Calculated properties

Experimentally, CsAuI3 (I4/mmm) has a volume of 41.49 Å³/atom (297 K, diffraction). With r2SCAN, we obtain for mixed-valence perovskite CsAuI₃ a mean atomic volume of 42.8 Å³ per atom. As measured, GeO2 (P3121) has a formation enthalpy of -131.7 kcal/mol (quartz type). Calculations on α-quartz GeO₂ (space group P3₁21) with PBE+D3 yield a ΔHf of -1.62 eV per atom. Experiment gives MnB2 (P6/mmm) an ordered moment of 2.6 μB (powder, for Mn, neutron diffraction). With vdW-DF-cx, we obtain for AlB2-type MnB₂ a local spin moment on Mn of 2.17 μ_B. With an optimally tuned hybrid with spin-orbit coupling, we obtain for orthorhombic NaIn(TeO₃)₂ (space group Pbca) (at the r²SCAN equilibrium geometry) a calculated energy band gap of 5.08 eV. In experiments on ZnS (P63mc), the C33 is 138 GPa (single crystal, ultrasonic), the C44 is 29 GPa (single crystal, ultrasonic) and the C66 is 32.4 GPa. With optB86b-vdW, we obtain for wurtzite ZnS (space group P6₃mc) a C33 of 142 GPa, a C44 of 26.8 GPa and a C66 of 31.4 GPa. Calculations on β-MnS (space group F-43m) with revPBE+D3 (remark: D3 may have made this false) yield a TO(Γ) frequency of 320 cm⁻¹. With BLYP, we obtain for rock-salt SmTe (space group Fm-3m) (4f states included as valence states) a local spin moment on Sm of 5.83 μ_B. As measured, HoN (Fm-3m) has a smallest direct gap of 1.48 eV (film, optical spectroscopy). With BLYP, we obtain for HoN (space group Fm-3m) (remark: 4f levels left out) a calculated energy band gap of 0.27 eV. Calculations on monoclinic LiN₃ (space group C2/m) with r2SCAN+D4 yield a mean atomic volume of 10.5 Å³ per atom. Measurements on CaWO4 (I41/a) find a shear modulus of 37.4 GPa (scheelite, single crystal, 298 K, isotropic average), a Young's modulus of 96 GPa, a Poisson's ratio of 0.31 (tetragonal, 293 K, Hill average of single-crystal elastic constants), a C11 of 146 GPa (tetragonal, single crystal, 298 K), a C12 of 55.4 GPa (single crystal, 293 K) and a C13 of 58.9 GPa (4.2 K, ultrasound velocities). With PBE, we obtain for scheelite-type CaWO₄ an aggregate shear modulus of 32.3 GPa, a polycrystalline Young's modulus E of 84.4 GPa, an aggregate Poisson's ratio of 0.305, a C11 of 129 GPa, a C12 of 51.6 GPa and a C13 of 44.3 GPa. In experiments on Tb3Fe5O12 (Ia-3d), the saturation moment per atom is 0.91 μB (garnet, 0 K). With LDA, we obtain for cubic Tb₃Fe₅O₁₂ (space group Ia-3d) (remark: 4f moments left out) a magnetic moment per atom of 0.25 μ_B/atom. With PBE, we obtain for C14 Laves phase NbFe₂ (space group P6₃/mmc) a local spin moment on Nb of 0.12 μ_B. As measured, RbCu2VS4 (Ama2) has a = 7.382, b = 18.187, c = 5.413 Å (293 K, diffraction, on the paper's own axes). With rVV10, we obtain for orthorhombic RbCu₂VS₄ (space group Ama2) a cell parameter a of 7.377 Å, a lattice constant b of 18.129 Å and a lattice parameter c of 5.438 Å. Experimentally, TlMnCl3 (Pm-3m) has a = 5.025 Å (G0, cubic perovskite, 297 K). With PBE, we obtain for cubic perovskite TlMnCl3 (space group Pm-3m) a cell parameter a of 5.038 Å. With r2SCAN, corrected for spin-orbit coupling, we obtain for cubic YbAl₂ (space group Fd-3m) a ΔHf of -0.51 eV per atom. Experimentally, Ru2Ge3 (P-4c2) has a volume of 14.76 Å³/atom (diffraction). Calculations on Ru2Ge3 (space group P-4c2) with vdW-DF3-opt2 yield a mean atomic volume of 15.4 Å³ per atom.